First-principles data

[PBEsol] Mo₂TiSi₂C₅ in R3m, -2% biaxial strain in the (0001) plane: atomic volume = 11.4 Å3/atom
[r²SCAN] L12 Co₃Ti in Pm-3m, +1.5% biaxial strain in the (001) plane, other dimensions held (remark: doubtful): density of states N(E) averaged over approximately E_F ± 0.2 eV = 0.821 states/eV per atom, Fermi-surface average of v_F = 2.756 10⁵ m/s, degree of spin polarisation around E_F = -93.20 %, largest on-site spin moment = 1.384 μB, strain-induced change in total energy = 6.365 meV per atom, direction-averaged in-plane stress σ_ip (positive for tension) = 5.642 GPa
[BLYP] NiPtCo₄ in P6/mmm: total magnetic moment per atom = 1.32 μB/atom
[MACE-MPA-0 (machine-learned potential)] Sc2NiGa3 in P3m1: minimum optical phonon frequency ω_min at the Γ point (imaginary modes negative) = 112.2 cm⁻¹
[revTPSS] ordered Sn₀.₂₅Si₀.₂₅Ge₀.₅ in P3m1 (remark: doubtful: it includes the strain energy of another functional's geometry): formation energy per atom = 0.08 eV atom⁻¹
[optPBE-vdW] NbMo₂TiC₄ in Pmm2: formation energy per atom = -0.41 eV atom⁻¹
[vdW-DF-C09] Nb₂BaO₆ in C2/m: atomic volume = 15.4 Å3/atom [measured: Nb2BaO6 (P21/c): volume 13.86 Å³/atom (diffraction)]
[PET-OMat-S (machine-learned potential)] CoRuTa₆ in Pm-3: formation energy per atom = -0.15 eV atom⁻¹